Computed values

CdTe (cadmium(II) telluride) by hybrid DFT (HSE06) → computed maximum bandgap in the neighbourhood of the Fermi energy 1.685 eV, computed occupied-unoccupied gap 1.685 eV [experiment: band gap = 1.44 eV (298 K)]
rock-salt SrO (Fm-3m), Rb substituting for Sr, 1 in 16 by SOGGA11 → computed maximum bandgap in the neighbourhood of the Fermi energy 3.470 eV, computed occupied-unoccupied gap 0.000 eV [experiment: undoped SrO (Fm-3m): band gap = 5.8 eV]
monoclinic NaHgSe (No. 12) by DD-r²SCANH → computed maximum bandgap in the neighbourhood of the Fermi energy 2.530 eV, computed occupied-unoccupied gap 2.530 eV
trigonal HfSi2C3 (No. 156), Ta_Si (site 3 of 4), 1 in 16 by hybrid DFT (HSE06) → computed maximum bandgap in the neighbourhood of the Fermi energy 1.546 eV, computed occupied-unoccupied gap 0.264 eV, total magnetization of the cell 1 μ_B, largest local magnetic moment (spin contribution) 0.154 μ_B
rhombohedral SrHgO2 (No. 166), V_Hg^×, 28-atom cell by DFT (PBEsol) → computed maximum bandgap in the neighbourhood of the Fermi energy 1.995 eV, computed occupied-unoccupied gap 0.137 eV
LiCa4B3N6 (Im-3m), Ge substituting for B, 1 in 6 by hybrid DFT (HSE06) → computed maximum bandgap in the neighbourhood of the Fermi energy 1.460 eV, computed occupied-unoccupied gap 1.460 eV, total magnetization of the cell 1 μ_B, largest local magnetic moment (spin contribution) 0.205 μ_B
scheelite-type calcium molybdenum oxide, Sc_Ca, 1 in 8 by DFT (PBEsol) → computed maximum bandgap in the neighbourhood of the Fermi energy 3.099 eV, computed occupied-unoccupied gap 0.000 eV [experiment: undoped CaMoO4 (I41/a): band gap = 3.87 eV (powder, optical band gap)]
ilmenite zinc tin trioxide by PBEsol+U → computed maximum bandgap in the neighbourhood of the Fermi energy 1.218 eV, computed occupied-unoccupied gap 1.218 eV [experiment: optical gap = 3.7 eV (at an unstated temperature, by optical absorption)]
tetragonal SnGeSe4 (No. 112) by r²SCAN+D3(BJ) → computed maximum bandgap in the neighbourhood of the Fermi energy 1.010 eV, computed occupied-unoccupied gap 1.010 eV
monoclinic ZnAl4GeN6 (No. 8), Zn_Al^× (site 2 of 2), 36-atom cell by r²SCAN+rVV10 → computed maximum bandgap in the neighbourhood of the Fermi energy 2.791 eV, computed occupied-unoccupied gap 0.000 eV
rhombohedral Na4LiI5 (No. 166), V_I^× (site 3 of 3), 30-atom cell by hybrid DFT (HSE06) → computed maximum bandgap in the neighbourhood of the Fermi energy 3.176 eV, computed occupied-unoccupied gap 0.410 eV, total magnetization of the cell 1 μ_B, largest local magnetic moment (spin contribution) 0.047 μ_B
chalcopyrite copper indium selenide, Mg_In, 1 in 8 by hybrid DFT (HSE06) → computed maximum bandgap in the neighbourhood of the Fermi energy 0.952 eV, computed occupied-unoccupied gap 0.000 eV [experiment: undoped CuInSe2 (I-42d): band gap = 1.04 eV (298 K)]